Calculated properties

Mn2NiPd (Pmmm), on the lattice of Mn2PtPd
functional: PBEsol
total magnetic moment per atom: 0.00 Bohr magnetons per atom

CoPdSi2 (P21), +1% biaxial strain in the (001) plane, other dimensions held
functional: PBE
mean NN distance: 2.407 angstrom
shortest bond length from Pd to its first coordination sphere: 2.451 angstrom
largest Pd–ligand distance in the first coordination shell: 2.901 angstrom

ordered Cd0.5Zn0.5S (P-4m2)
functional: HSE06@PBE
calculated band gap: 2.34 eV

Sn3MgO4, 2D sheet
functional: PBE
remark: doubtful
IP: 5.34 eV

WCrN2 (P-3m1)
functional: PBEsol
remark: doubtful
D_calc: 12.18 g/cc
mean NN distance: 2.064 angstrom
unit-cell edge length a: 2.775 angstrom
unit-cell edge length c: 5.393 angstrom
mean distance d_avg of the 6 nearest atoms from the Cr site: 2.034 angstrom

vacancy-ordered double perovskite Cs2WCl6
functional: r2SCAN
density of states N(E) averaged over approximately E_F ± 0.2 eV: 1.408 states/eV per atom

BaPbO3 (Imma), +1% uniaxial strain along [100]
functional: PET-OMAD-S (machine-learned potential)
cell volume per atom: 15.9 Å³ per atom
experiment: unstrained BaPbO3 (Imma): volume 15.44 Å³/atom (diffraction)

MgAg5P (P4/mmm)
functional: PET-OMat-S (machine-learned potential)
remark: without LO-TO splitting
highest-frequency Γ mode without LO–TO splitting: 211 cm^-1